We ran hybrid DFT (HSE06) on Li8ZrO6 (#148) and found that its theoretical smallest direct gap is 6.947 eV. When CaCdC2O6 (#148) is calculated with GW (G0W0@PBEsol), the theoretical smallest direct gap is 6.905 eV. We ran DFT (r2SCAN) on InGa2BN4 (#8) and found that its theoretical smallest direct gap is 1.436 eV. When InBN2 (#160) (at 8 GPa) is calculated with GW (G0W0@PBE), the theoretical smallest direct gap is 1.603 eV. When CuSbS2 (#62) is calculated with hybrid DFT (HSE06), the theoretical smallest direct gap is 1.801 eV. In experiments on CuSbS2 (Pnma), the smallest direct gap is 1.6 eV (300 K, optical absorption). We ran MS2 on SnSi4C5 (#156) and found that its theoretical smallest direct gap is 2.634 eV. We ran HSE06@PBE on MgZnO2 (#123) (uniaxial [110] strain of -0.8%) and found that its theoretical smallest direct gap is 4.229 eV. In the lab, MgZnO2 (alloy, P63mc) shows a band gap of 4.5 eV (film). When beta-Si3N4 (-2.4% biaxial (10-10) strain at constant perpendicular cell length) is calculated with DFT-PBEsol, the theoretical smallest direct gap is 4.695 eV. When unstrained Si3N4 (γ, spinel, Fd-3m) is measured, the band gap is 5.05 eV (direct).